{"compound": "lutetium nickel borocarbide (LuNi₂B₂C)", "space_group": "I4/mmm", "method": "PBE+D3", "single-crystal elastic constant C33 [GPa]": 325, "single-crystal elastic constant C44 [GPa]": 58.6, "single-crystal elastic constant C66 [GPa]": 154, "measured": "C33 306.8 GPa (77 K, ultrasonic phase method), C44 59.7 GPa (77 K, ultrasonic phase method), C66 157.1 GPa (77 K, ultrasonic phase method)"}